| crystal | space group | case | functional | remark | result | measured |
|---|---|---|---|---|---|---|
| Sm2Co15Ga2 | R-3m | - | DFT (PBE) | - | formation energy -0.10 eV/atom | - |
| CoAgCuAl | I-4m2 | (001) plane strained biaxially by +1% | DFT (PBEsol) | - | density of states within about 0.4 eV of the Fermi level 0.878 states/eV per atom; largest spin moment on one atom 0.979 μB; energy relative to the unstrained cell 0.789 meV/atom; mean in-plane stress, positive in tension 1.015 GPa | - |
| Mg2Cd2SeTe3 | Pmmm | - | PET-OMat-S (machine-learned potential) | without LO-TO splitting | highest zone-center phonon 202 cm-1 | - |
| MgSnO2 | Imma | uniaxial [010] strain of +1.5%, laterally clamped | PBE+D3(BJ) | - | energy relative to the unstrained cell 2.501 meV/atom; uniaxial stress, positive in tension 3.238 GPa | - |
| RuFeS4 | P2/m | - | DFT (PBEsol) | doubtful | mean electronic relative permittivity 19.17; long-wavelength refractive index (mean over directions) 4.379 | - |
| MgGeN2 | R3m | at 10 GPa | hybrid DFT (HSE06) | - | theoretical band gap 1.74 eV | MgGeN2 (Pna21): band gap = 4.28 eV (film, optical transmittance) |
| cubic perovskite CsSnCl3 | - | - | DFT (r2SCAN) | - | density 3.435 g/cm³; mean distance to the nearest neighbour 3.017 Å; lattice constant a 5.573 Å; mean distance from the Cl site to its 2 nearest neighbours 2.786 Å | a = 5.504 Å (diffraction); CsSnCl3 (monoclinic, P21/c): density = 3.45 g/cm³ (single crystal, directly measured density) |
| InGaNSb | Pmm2 | - | DFT (PBE) | - | bulk modulus 63 GPa | - |
| ZrSi2O6 | C222 | +3.6% biaxial strain in the (001) plane | DFT (r2SCAN) | doubtful | hole mass (harmonic mean over directions) 2.370 m_e | - |
| Ag2CuAl2 | Immm | - | DFT (LDA) | - | theoretical band gap 0.00 eV | - |
| MoTe2 | - | 2D sheet, +1.6% in-plane biaxial strain | WC | - | work function 4.67 eV | - |
| w-BN | - | - | DFT (PBE) | - | lattice constant a 2.555 Å; lattice constant c 4.225 Å; density 3.450 g/cm³; mean distance to the nearest neighbour 1.567 Å | a = 2.55 Å (wurtzite, 300 K), density = 3.48 g/cm³ (wurtzite, 300 K) |
| RuNi7Si4 | P-3m1 | external pressure of 5 GPa | DFT (PBE) | - | volume 11.0 Å³/atom | - |
| RbCd4As3 | R-3m | +2% biaxial strain in the (0001) plane | DFT (LDA) | - | energy relative to the unstrained cell 6.384 meV/atom; mean in-plane stress, positive in tension 1.946 GPa | - |
| orthorhombic OsB2 | - | - | DFT (r2SCAN) | - | lattice constant a 2.881 Å; lattice constant b 4.693 Å; lattice constant c 4.080 Å; density 12.75 g/cm³; mean distance to the nearest neighbour 1.939 Å | a = 4.684, b = 2.871, c = 4.075 Å (on the paper's own axes), density = 12.83 g/cm³ (orthorhombic, theoretical density) |
| MgCdZn4O6 | Cm | ε_[010] = -1.6%, uniaxial | mBJ | - | hole mass (harmonic mean over directions) 1.154 m_e | - |
| VHI | P6_3/mmc | - | DFT (PBE) | - | density of states within about 0.2 eV of the Fermi level 1.242 states/eV per atom; spin polarisation near the Fermi level 100 %; largest spin moment on one atom 2.466 μB | - |
| MgLiSn | F-43m | - | MS2 | - | volume 21.5 Å³/atom | - |
| MnAl2B6 | C2/m | - | DFT (PBEsol) | - | formation energy -0.11 eV/atom | - |
| ordered In0.5Ga1.5O3 | Cm | uniaxial [100] strain of -3%, laterally clamped | vdW-DF2 | - | electron effective mass 0.17 m_e | - |
| L10 CoPt | P4/mmm | collinear AFM, moments changing sign from one (100) plane to the next | DFT (LDA) | - | magnetic moment 0.00 μB/atom | CoPt (P4/mmm): net moment = 1.2 μB/atom |
| Mg2SSe | R3m | - | DFT (PBEsol) | doubtful | hole mass (harmonic mean over directions) 0.564 m_e | - |
| GaTe | - | 2D sheet | DFT (PBEsol) | - | theoretical band gap 1.38 eV | - |
| GaVCGe | P3m1 | - | PET-OMat-S (machine-learned potential) | - | volume 15.5 Å³/atom | - |